{"formula": "BaSrZr2O6", "sg": "Pmm2", "xc": "optB88-vdW", "computed band gap [eV]": 3.33}
{"formula": "tetragonal Li3Ti8O16", "sg": "P-4m2", "xc": "optB88-vdW", "computed band gap [eV]": 0.00}
{"formula": "rhombohedral Y2Sc4GaN7", "sg": "R3m", "case": "in the Y2Sc4InN7 lattice", "xc": "DFT (PBE)", "computed band gap [eV]": 0.31}
{"formula": "W2TeSe3", "case": "sheet", "xc": "HSE06 hybrid DFT", "computed band gap [eV]": 1.92}
{"formula": "α-cristobalite GeO2", "sg": "P41212", "case": "+1.2% biaxial strain in the (001) plane", "experimental value": "unstrained GeO2 (rutile, P42/mnm): band gap 4.68 eV (10 K, optical absorption)", "xc": "PBE+D3(BJ)", "computed band gap [eV]": 3.12}
{"formula": "monoclinic InAl2GaAs3Sb", "sg": "Cm", "case": "Cm configuration, 54% heteroatomic pairs", "xc": "HSE06 hybrid DFT", "computed band gap [eV]": 1.36}
{"formula": "MgGeN2", "sg": "P3m1", "case": "+1% biaxial strain in the (0001) plane", "experimental value": "MgGeN2 (Pna21): band gap 4.28 eV (film, optical transmittance)", "xc": "DFT (PBEsol)", "remark": "doubtful: the gap is so narrow that the bands may be crossed or inverted", "computed band gap [eV]": 0.09}
{"formula": "hexagonal CdS", "sg": "P63mc", "case": "+1% (10-10) biaxial strain, out-of-plane dimension fixed", "experimental value": "unstrained CdS (phase not stated): band gap 2.3 eV (Pt-loaded photocatalyst)", "xc": "DFT (PBE)", "computed band gap [eV]": 1.00}